Calculated properties

KZn₄(BO₃)₃ [P2/c, monoclinic] / r2SCANh / calculated bandgap: 4.4 eV
spinel tin nitride [Fd3̄m, cubic] / LAK / lattice parameter a: 9.128 Å; vs experiment: a = 9.014 Å (powder X-ray diffraction)
montebrasite (LiAl(PO₄)(OH)) / r2SCANh / ε_s: 7
B1 lanthanum monotelluride / HSE06+D3 / effective isotropic shear modulus μ: 25.6 GPa / polycrystalline Young's modulus E: 68.3 GPa / Poisson's ratio of a randomly oriented polycrystal: 0.335 / elastic constant C11: 187 GPa / elastic constant C12: 10.1 GPa / elastic constant C13: 10.1 GPa
zinc bromide [I4₁/acd, tetragonal] / optB88-vdW / lattice parameter a: 11.238 Å / lattice parameter c: 22.064 Å; vs experiment: a = 11.434, c = 21.8 Å
hcp dysprosium / revPBE / lattice parameter a: 3.661 Å / lattice parameter c: 5.685 Å; vs experiment: a = 3.59, c = 5.647 Å (hcp)
hübnerite (manganese tungstate), geometry optimized at the r²SCAN+U level / PBEsol-1/2 / calculated bandgap: 2.6 eV
rock salt strontium sulfide, r2SCAN+rVV10 optimized structure / mBJ / calculated smallest direct gap: 3.95 eV; vs experiment: smallest direct gap = 4.83 eV (NaCl structure, 2 K, at X)
K₂PdSe₁₀ [Pbam, orthorhombic] / revTPSS / lattice parameter a: 8.414 Å / length of lattice vector b: 16.601 Å / lattice parameter c: 11.203 Å
rock salt yttrium nitride / PET-MAD (a learned potential that was trained on r2SCAN), at its own relaxed structure and not DFT's / volume per atom: 15 Å³ per atom; vs experiment: volume = 14.50 Å³/atom (diffraction)
stannite copper zinc germanium selenide [I4̄2m, tetragonal] / PBE0 / volume per atom: 22 Å³ per atom; vs experiment: volume = 21.73 Å³/atom (diffraction)
B20 RuGe / PBE / lattice parameter a: 4.893 Å; vs experiment: a = 4.847 Å (X-ray diffraction)
D023 zirconium trialuminide / PET-MAD (a learned potential that was trained on r2SCAN), at its own relaxed structure and not DFT's / volume per atom: 17 Å³ per atom; vs experiment: volume = 17.26 Å³/atom (diffraction)
antifluorite lithium sulfide / MS2 / volume per atom: 15 Å³ per atom; vs experiment: volume = 15.62 Å³/atom (diffraction)
o-silicon phosphide, r2SCAN+rVV10 optimized structure / r2SCAN with spin-orbit coupling / calculated bandgap: 1.4 eV; vs experiment: band gap = 1.71 eV
3R-copper indium oxide / r2SCANh / maximum phonon frequency at Γ with the non-analytical term correction: 731 1/cm
Sr₂SnSe₅ [P2₁2₁2, orthorhombic], r2SCAN+rVV10 optimized structure / HSE06 / calculated smallest direct gap: 1.80 eV
α-titanium aluminum carbide 312 / HSEsol / θ_Debye: 839 K; vs experiment: Debye temperature = 758 K (polycrystal, from elastic constants, ultrasonic pulse-echo)
filled skutterudite LaFe₄Sb₁₂ / r2SCAN+D3 / compression modulus: 86 GPa; vs experiment: bulk modulus = 89 GPa (skutterudite, 298 K, 99% dense)
RuGa₂ [Fddd, orthorhombic] / optB88-vdW / calculated smallest direct gap: 0.72 eV
Zn₂MoO₄(TeO₃) [P2₁, monoclinic] / PBE+D3 (remark: D3 may have made this false) / calculated smallest direct gap: 3.40 eV
potassium tetraborate [P1̄, triclinic] / revPBE / ΔE_f: -2.3 eV/atom; vs experiment: K2B4O7 (phase not stated): formation enthalpy = -796.9 kcal/mol (polycrystal, 298 K, solution calorimetry)
lawrencite (FeCl2) [R-3m] / PBE / net magnetization: 1.3 μB per atom; vs experiment: saturation moment per atom = 1.467 μB (single crystal, in a saturating field, 4.2 K, saturation magnetisation above the metamagnetic transition)
titanium nitride / rev-vdW-DF2 / compression modulus: 290 GPa; vs experiment: bulk modulus = 282 GPa (powder, radial X-ray diffraction in a diamond-anvil cell at 54.7 degrees)